DFT results

1. MoW (P2₁/m), (001) facet, slab thickness = 20.7 Å: PBE density of states within about 0.2 eV of the Fermi energy 0.628 states/eV per atom
2. Si5C3Ge2 (R3m): SevenNet-0 (machine-learned potential) VRH shear modulus G 33.91 GPa, aggregate Young's modulus Y (VRH) 92.16 GPa, single-crystal elastic constant C11 155.2 GPa, single-crystal elastic constant C12 57.80 GPa, single-crystal elastic constant C13 102.5 GPa, single-crystal elastic constant C33 165.5 GPa
3. copper, film with its surfaces parallel to the (001) planes, thickness ~11 Å, Ni replacing the outermost Cu atoms: PBEsol computed band gap 0.00 eV
4. Hg₃Se₂Te₃Zn₂ (R3m), (112̄0) facet, slab thickness = 4.5 Å: MACE-MPA-0 (machine-learned potential) surface energy γ 0.07 J m⁻²
5. rock-salt CaO (Fm-3m), (001) surface, 19.4 Å film: PBE surface energy γ 0.64 J m⁻² [observed: CaO (Fm-3m): mean surface energy = 1.31 J/m² (heat of solution)]
6. BaO₂Sr (P4/mmm), (110) facet, slab thickness = 10.9 Å: optB88-vdW computed band gap 1.89 eV
7. Si₄TiZr (F222), Nb_Zr defect, 1-in-6 replacement: r2SCAN a-axis length 4.931 Å, unit-cell parameter b 8.461 Å, unit-cell parameter c 8.731 Å, mean dopant–neighbour distance over the 10 closest atoms 2.713 Å, volume change per atom -1.212 %
8. Ge₂SbScTe₅ (P3m1), Al_Ge defect (site 1 of 2), 1-in-8 replacement: rVV10 substitution energy 0.02 eV
9. Cr₄NbTa (F4̄3m), Mn_Ta defect, 1-in-4 replacement: r2SCAN (remark: doubtful: it includes the strain energy of another functional's geometry) substitution energy 0.64 eV
10. BiNa (P4/mmm): PBEsol cell volume per atom 27.8 Å3/atom
11. MgTiN2 (Pnma), C substituting for N (next to 2 Mg and 3 Ti), 1 in 16: r2SCAN (remark: doubtful) net spin magnetisation per cell 0.333 μB, maximum local spin moment 0.086 μB
12. face-centered cubic cobalt metal, (311) facet, slab thickness = 13.8 Å: RPBE (remark: doubtful) N(EF) 1.131 states/eV per atom
13. PtSiTi (Pnma), neutral Si_Ti defect, 24-atom host supercell, chemical potentials taken from the elemental phases: PBE (remark: doubtful: it includes the strain energy of another functional's geometry) formation enthalpy 3.74 eV
14. silver diphosphide (P2₁/c), neutral Pᵢ defect, 24-atom simulation cell: PBE largest atomic shift in the host crystal 1.522 Å
15. MoSe₄W (P6̄m2), S_Se defect (next to 3 Mo), 1-in-16 replacement: HSE06 computed largest eigenvalue gap in the neighborhood of the Fermi level 1.261 eV, computed highest occupied to lowest unoccupied eigenvalue gap 1.261 eV [observed: Mo0.5W0.5Se2 (monolayer, P63/mmc): optical gap = 1.57 eV (monolayer, 300 K, photoluminescence)]
16. Mg4GeSiO8 (P3m1), neutral O vacancy (site 2 of 4), 28-atom cell: PBEsol largest atomic shift in the host crystal 0.169 Å
17. BiSbSe₃ (R3m), isolated sheet, 2 monolayers: LDA conduction band minimum below the vacuum level 5.34 eV
18. SnSi4C2Ge3 (Cm), neutral Ge interstitial, 30-atom cell, from the pure elements: PBEsol formation enthalpy 1.90 eV
19. silver orthothioarsenite (R3c), neutral V_S defect, 28-atom host supercell, chemical potentials taken from the elemental phases: PBEsol formation enthalpy 1.42 eV
20. AlVC2 (P3m1), (11-20) surface, 6.8 Å film: PBE nearest-neighbor distance averaged over all atoms 1.886 Å, slab thickness between the outermost nuclei 5.420 Å, closest atom–atom distance 1.772 Å
21. Sr2VReO6 (Fm-3m), N substituting for O, 16.7% N: PBEsol a-axis length 7.746 Å, mean dopant–neighbour distance over the 2 closest atoms 1.853 Å, volume change per atom -0.074 %
22. H₂Mg₂O₃ (P3̄m1), neutral V_H defect, 28-atom host supercell, chemical potentials taken from the elemental phases: SevenNet-l3i5+D3(BJ) (machine-learned potential) formation enthalpy 2.82 eV
23. rock-salt indium(II) telluride: PBE a-axis length 6.281 Å, density 6.499 g/cm³, nearest-neighbor distance averaged over all atoms 3.140 Å, closest atom–atom distance 3.140 Å [observed: a = 6.18 Å (cubic rocksalt, 300 K, powder X-ray diffraction); InTe (tetragonal, I4/mcm): density = 6.29 g/cm³]
24. platinum, (001) facet, slab thickness = 17.9 Å: WC (remark: doubtful: it includes the strain energy of another functional's geometry) surface energy γ 2.25 J m⁻² [observed: Pt (Fm-3m): mean surface energy = 2.28 J/m² (solid at melting point)]
25. 2H-molybdenum(IV) sulfide, neutral V_Mo defect, 24-atom simulation cell, +1.5% equibiaxial strain parallel to (0001): PBE+D3(BJ) (remark: doubtful: the moment doesn't fit the electron count, so bands are partly filled on this k-mesh) net spin magnetisation per cell 1.81 μB, maximum local spin moment 0.255 μB
26. Al₂AsP (R3m), neutral Al_P defect, +1% biaxial strain in the (0001) plane (cubic {111}), 64-atom supercell, referenced to the pure elements: PBEsol formation enthalpy 3.97 eV
27. AlAs₅Ga₅P (Pm), neutral V_As defect (site 5 of 5), 24-atom simulation cell: PBEsol (remark: doubtful) net spin magnetisation per cell 0.225 μB, maximum local spin moment 0.052 μB
28. Mo₂Si₈TaW (Pmmm), neutral Oᵢ defect, 24-atom simulation cell: AM05 density of states within about 0.4 eV of the Fermi energy 0.204 states/eV per atom
29. Al₄As₃P (R3m), biaxially strained by +3% in the (0001) plane ({111} in cubic notation): PBE0@PBE computed largest eigenvalue gap in the neighborhood of the Fermi level 2.533 eV, computed highest occupied to lowest unoccupied eigenvalue gap 2.533 eV
30. CdClHO (P6₃mc), (112̄0) facet, slab thickness = 7.3 Å: PBEsol VBM depth below vacuum 7.19 eV
31. In₂Mg (C2/m): LDA density of states within about 0.4 eV of the Fermi energy 0.395 states/eV per atom
32. AsGaIn₂Sb₂ (Cm): PBE cell volume per atom 31.9 Å3/atom